Compound; Method; Volume [Å³/atom]; observed
pyrite FeS2; AM05; 12.6; volume = 13.24 Å³/atom (diffraction)